Cd3ZnSe4 in Pm by DFT (r2SCAN) => calculated VBM–CBM gap 1.2 eV
InTe in P6$_3$/mmc, hexagonal, -1.2% biaxial strain in the (0001) plane by hybrid DFT (HSE06) => calculated VBM–CBM gap 0.8 eV; vs expt.: InTe (P63/mmc): band gap = 2.1 eV (film, 1 layer, scanning tunnelling spectroscopy)
14H-SiC in P3m1, trigonal by GFN1-xTB (tight binding) => calculated VBM–CBM gap 2.2 eV; vs expt.: SiC (phase not stated): band gap = 3.0 eV (indirect)
Au2CuSn3 in P63/mcm, +3% biaxial strain in the (0001) plane by rVV10 => calculated VBM–CBM gap 0.0 eV